Simulation summary

HfVCN [R3m, #160] by DFT-PBEsol → electronic DOS in a window of about ±0.2 eV centered on the Fermi energy 0.439 states/eV per atom, ⟨vF⟩ 4.099 10⁵ m/s
HfNbN2 [R-3m] by DFT-PBE → atomic volume 11 Å³/atom
Cd2SeTe [P-4m2] by DFT-r2SCAN → E_f -0.6 eV atom⁻¹
Sr3HfSnO7 [I4mm, #107], under biaxial strain of +1.5% in the (001) plane by revPBE → directional harmonic mean hole mass ⟨1/mh*⟩⁻¹ 1.401 m_e
alpha-beryllium oxide, under biaxial strain of +1.6% in the (10-10) plane by MACE-MPA-0 (machine-learned potential) → ΔE vs. the undeformed cell 4.481 meV atom⁻¹, average in-plane stress (σxx + σyy)/2 (tensile > 0) 6.204 GPa
Sn2InN [P6_3/mmc, #194] by DFT (LDA) → electronic DOS in a window of about ±0.2 eV centered on the Fermi energy 0.348 states/eV per atom
Pt2Cu [I4/mmm, #139] by DFT-PBEsol (remark: doubtful: it includes the strain energy of another functional's geometry) → E_f -0.1 eV atom⁻¹
PtPdHg2 [C2/m, #12] by DFT-PBE → atomic volume 19 Å³/atom
HgCo3OF6 [Cmc2_1, #36] by PBE+U → atomic volume 12 Å³/atom
Ba2SrTi3O9 [P4/mmm, #123] by DFT-PBEsol → E_f -3.2 eV atom⁻¹
TiPdSi2 [Pmc2_1, #26], under biaxial strain of -2% in the (010) plane by DFT-PBE → electronic DOS in a window of about ±0.4 eV centered on the Fermi energy 0.524 states/eV per atom, ΔE vs. the undeformed cell 5.609 meV atom⁻¹, average in-plane stress (σxx + σyy)/2 (tensile > 0) -3.050 GPa
Rb2ClBr [P4/mmm], +3% biaxial strain in the (001) plane, other dimensions held by GW (G0W0 from PBE) → theoretical minimum direct energy gap 6.436 eV
Sr6N2BiP [Fm-3m] by DFT-r2SCAN → modulus of rigidity (Hill average) 41.82 GPa, VRH-averaged elastic modulus E 98.33 GPa, elastic tensor component C11 113.9 GPa, elastic tensor component C12 18.88 GPa, elastic tensor component C44 38.41 GPa
In2GaAlS6 [P-6m2, #187] by SevenNet-l3i5 (machine-learned potential) → elastic tensor component C44 34.43 GPa
TaNb5N6 [P-6m2, #187], under biaxial strain of +1.2% in the (0001) plane by MACE-MPA-0 (machine-learned potential) → atomic volume 11 Å³/atom
Mg2TiGeO6 [R3, #146], under biaxial strain of -3% in the (0001) plane by DFT-PBE (remark: doubtful: the differences between the cells may be largely numerical noise or rounding) → average electron effective mass 1.61 m_e
TiTaVSi6 [P2, #3] by DFT-PBE → E_f -0.5 eV atom⁻¹
CsMgCl3 (cesium magnesium chloride) [R-3m, #166] by DFT-PBE → directional harmonic mean hole mass ⟨1/mh*⟩⁻¹ 1.686 m_e
PtNi5 [P2/m] by DFT-r2SCAN (remark: doubtful: it includes the strain energy of another functional's geometry) → E_f 0.0 eV atom⁻¹
Zr4Nb2N3 [C2/m], on the lattice of Ta4Nb2N3 by DFT-PBE → average nearest-neighbour interatomic distance 2.148 Å, Zr-site bond length averaged over the 3 nearest neighbours 2.176 Å
Ga4P2SbAs [Cm, #8], under biaxial strain of -2.4% in the (001) plane by PET-OMAD-S (machine-learned potential) → atomic volume 22 Å³/atom
SnGe3 [P6_3mc, #186] by DFT-PBEsol → atomic volume 26 Å³/atom
Zn2SSe [F-43m, #216] by optB88-vdW → ΔE relative to the R3m configuration 0.170 meV atom⁻¹
Pt3Cu [Pmmm, #47], -1.2% uniaxial strain parallel to [001] by DFT-PBE (remark: doubtful) → stress along the uniaxial loading direction (positive for tension) -2.673 GPa
GeSi2O6 [C222, #21] by PET-OMAD-S (machine-learned potential) → atomic volume 15 Å³/atom
SnCdSSe [R3m, #160] by WC (remark: doubtful: the gap is so narrow that the bands may be crossed or inverted) → theoretical energy gap 0.1 eV
MoTiTe4 [P4/mmm, #123] by DFT-PBEsol → theoretical energy gap 0.0 eV
Nb [Im-3m] by LDA (VWN) → DOS(EF) 1.496 states/eV per atom, ⟨vF⟩ 5.928 10⁵ m/s
Pt2Ge [P6_3/mmc, #194], pressurized to 10 GPa by DFT-PBE → atomic volume 15 Å³/atom
HfSn2O6 [P-3m1] by DFT-PBEsol → atomic volume 11 Å³/atom
pyrite-type ruthenium dioxide by SevenNet-0 (machine-learned potential) → bulk elastic modulus 272 GPa [experiment: bulk modulus = 399 GPa (cubic Pa-3)]
TiPdGe [P-62m, #189] by DFT-PBE → atomic volume 16 Å³/atom [experiment: volume = 15.52 Å³/atom (293 K, diffraction)]